{"formula": "Hf2TiS6", "sg": "C2/m", "case": "sheet, 1 layer", "xc": "HSE06", "computed energy gap [eV]": 1.46}
{"formula": "C2Ge3Si3Sn2 (11-20)", "sg": "R3m, no. 160", "case": "7.4 Å slab", "xc": "optB86b-vdW", "computed energy gap [eV]": 0.00}
{"formula": "LiFe2ZnAs2", "sg": "Pmma", "case": "(110) surface, 3.8 Å film", "xc": "vdW-DF", "remark": "doubtful", "computed energy gap [eV]": 0.00}
{"formula": "InNi2Sb (100)", "sg": "Pmn21, no. 31", "case": "5.8 Å slab", "xc": "r²SCAN", "computed energy gap [eV]": 0.00}
{"formula": "rock-salt HNa", "xc": "PBEsol", "computed energy gap [eV]": 3.60}
{"formula": "zinc-blende SiGe", "sg": "F-43m", "case": "(110) surface, 3.9 Å film, hydrogen-capped", "lab value": "Si0.5Ge0.5 (alloy, amorphous): optical gap 1.43 eV (film, hydrogenated a-Si,Ge:H, about 50 at.% Ge, magnetron sputtered, Tauc plot)", "xc": "PBE0@PBE", "computed energy gap [eV]": 3.54}
{"formula": "ordered Hf0.75Zr0.25S2", "sg": "P2/m, no. 10", "xc": "PBE+D3(BJ)", "computed energy gap [eV]": 0.78}
{"formula": "Pt3Zn", "case": "(111) film, thickness ≈ 9 Å", "xc": "revPBE", "computed energy gap [eV]": 0.00}
{"formula": "wurtzite InP", "sg": "P63mc", "case": "(10-10) surface, 10.8 Å film", "lab value": "InP (P63mc): band gap 1.42 eV (nanostructure, 300 K, photoluminescence)", "xc": "PBEsol+D3", "computed energy gap [eV]": 0.99}
{"formula": "Ru2Si2Y (100)", "sg": "I4/mmm, no. 139", "case": "8.3 Å slab", "xc": "rev-vdW-DF2", "computed energy gap [eV]": 0.00}
{"formula": "Li2N2O3S3", "sg": "C2, no. 5", "xc": "HSE06", "computed energy gap [eV]": 1.23}
{"formula": "AgAuI2", "sg": "R3m, no. 160", "xc": "revPBE", "computed energy gap [eV]": 0.43}
{"formula": "3R-CuLaO2", "xc": "r²SCAN+D4", "computed energy gap [eV]": 2.74}
{"formula": "La3O6Y (11-20)", "sg": "P3m1, no. 156", "case": "5.8 Å slab", "xc": "PBEsol", "computed energy gap [eV]": 2.55}
{"formula": "monoclinic HfO2", "sg": "P21/c", "case": "(001) surface, 10.3 Å film", "lab value": "bulk HfO2 (monoclinic, P21/c): band gap 5.8 eV", "xc": "HSE06@PBE", "computed energy gap [eV]": 5.53}
{"formula": "matlockite ClFPb (100)", "sg": "P4/nmm, no. 129", "case": "4.0 Å slab", "lab value": "bulk ClFPb (P4/nmm): band gap 5.2 eV (single crystal, reflection spectroscopy)", "xc": "HSE06@PBE", "computed energy gap [eV]": 4.84}
{"formula": "Ca4F6O", "sg": "P42/nmc, no. 137", "xc": "HSE06", "computed energy gap [eV]": 6.52}
{"formula": "AlNiZr (10-10)", "sg": "P-62m, no. 189", "case": "6.0 Å slab", "xc": "LDA", "computed energy gap [eV]": 0.00}
{"formula": "Bi", "case": "(11-20) film, thickness ≈ 9 Å, In substituted for the outermost Bi", "xc": "HSEsol", "computed energy gap [eV]": 0.00}
{"formula": "zinc-blende CdS", "sg": "F-43m, no. 216", "lab value": "band gap 2.42 eV (sphalerite, 298 K)", "xc": "HSE06", "computed energy gap [eV]": 1.91}
{"formula": "CN3Ti4", "sg": "Pm-3m, no. 221", "xc": "AM05", "computed energy gap [eV]": 0.00}
{"formula": "Ta4NbC5", "case": "(100) film, about 9 Å thick ({211} on the underlying cubic axes)", "xc": "PBEsol", "computed energy gap [eV]": 0.00}
{"formula": "MoPdSe6Ti", "sg": "Cm, no. 8", "case": "sheet, 2L", "xc": "PBE+D3(BJ)", "computed energy gap [eV]": 0.00}
{"formula": "BiBrCdS2", "sg": "C2/m, no. 12", "xc": "r²SCAN", "computed energy gap [eV]": 2.14}